formula & space group & method & lattice parameter a [Å] & observed \\
\hline
YbTe & Fm-3m & BLYP & 6.466 & a = 6.35 Å (powder X-ray diffraction) \\